orthorhombic rubidium manganese sulfide (Rb2Mn3S4) (space group No. 72) was studied in hybrid DFT (HSE06), where its calculated least direct gap equals 3.56 eV. orthorhombic La4AuO4I3 (space group No. 38) was studied in hybrid DFT (HSE06), where its calculated least direct gap equals 3.37 eV. Within hybrid DFT (HSE06), lisiguangite (BiCuPtS3) is found to have a calculated least direct gap of 1.32 eV and a calculated band gap with spin-orbit coupling of 0.96 eV. Within hybrid DFT (HSE06), cubic barium zinc molybdenum oxide (Ba2ZnMoO6) (space group No. 225) is found to have a calculated least direct gap of 3.69 eV and a calculated band gap with spin-orbit coupling of 3.60 eV. tetragonal CaTh(AsO4)2 (space group No. 119) was studied in hybrid DFT (HSE06), where its calculated least direct gap equals 6.06 eV. Within hybrid DFT (HSE06), orthorhombic cesium lithium vanadium oxide (Cs2LiVO4) (space group No. 36) is found to have a calculated least direct gap of 5.71 eV and a calculated band gap with spin-orbit coupling of 5.63 eV. In experiments on Cs2LiVO4 (Cmc21), the optical gap is 3.7 eV (at an unstated temperature, by diffuse reflectance, on a polycrystalline sample). Within DFT (r2SCAN), SnGeS2 (space group Pmc21) is found to have a calculated least direct gap of 1.61 eV and a calculated band gap with spin-orbit coupling of 1.18 eV. Within DFT (r2SCAN), hexagonal strontium copper antimonide (SrCuSb) (space group No. 194) is found to have a calculated least direct gap of 0.78 eV.